DFT results

1. PbBi2SnO6 (space group R3): HSE (remark: without LO-TO splitting) highest zone-center phonon 592 cm-1
2. LaNiSi (space group I41md, #109): GGA-PBEsol density of states within about 0.2 eV of the Fermi level 0.765 states/eV per atom
3. BaTiO3 (space group P21/m, #11): GGA-PBEsol volume 17 Å³/atom [observed: BaTiO3 (R3m): volume = 12.84 Å³/atom (diffraction)]
4. LaPdGa6 (space group P4/mmm, #123): r²SCAN formation energy -0.6 eV/atom
5. AsGaO2S (space group P4mm, #99): rVV10 lowest optical phonon at the zone centre (negative if imaginary) -177.8 cm⁻¹
6. BaW2S6 (space group C2/m): r²SCAN hole mass (harmonic mean over directions) 0.659 m_e
7. BaSrAuP (space group F-43m, #216): M06-2X calculated smallest direct gap 3.276 eV
8. HgMg3Te4 (space group Amm2, #38), -2% uniaxial strain along [001]: GGA-PBEsol (remark: without LO-TO splitting) highest zone-center phonon 275 cm-1
9. RbAgGaF6 (space group C2, #5): PET-MAD-S 1.6 (machine-learned potential) formation energy -2.4 eV/atom
10. full-Heusler VRu2Si: HSE (remark: not the ground state) calculated band gap 0.0 eV
11. NaZr2BiTe2 (space group R-3m), at 1.5 GPa: HSE lowest optical phonon at the zone centre (negative if imaginary) 75.40 cm⁻¹
12. Hf2TaMo3 (space group P4mm, #99): GGA-PBEsol density of states within about 0.2 eV of the Fermi level 0.987 states/eV per atom, shear modulus (Hill average) 55.60 GPa, Young's modulus (Hill average) 151.8 GPa, elastic constant C11 321.8 GPa, elastic constant C12 118.8 GPa, elastic constant C13 127.3 GPa